| compound | space group | method | theoretical band gap [eV] | experiment |
|---|---|---|---|---|
| lead metastannate | R-3, No. 148 | DFT-HSE06 | 4.1 | PbSnO3 (Fd-3m): band gap 2.8 eV (powder, UV-vis diffuse reflectance) |
| KYMg4Se4S2 | P-3m1, No. 164 | DFT-HSE06 | 2.9 | - |
| Ca2Cu2OI5 | C2/m | DFT-HSE06 | 2.6 | - |
| SrZnSiS4 | P3_1, No. 144 | TASK | 4.7 | - |
| CH3NH3Na2InSi(BF4)2F6 | P1, No. 1 | DFT-r2SCAN | 5.2 | - |
| Cd2ZnGaSi2As5S | P1, No. 1 | HSEsol | 1.6 | - |
| LaSeS | P2_1/c, No. 14 | DFT-HSE06 | 0.3 | - |
| Be2Ge3O8 | Pmn21 | DFT-HSE06 | 4.0 | - |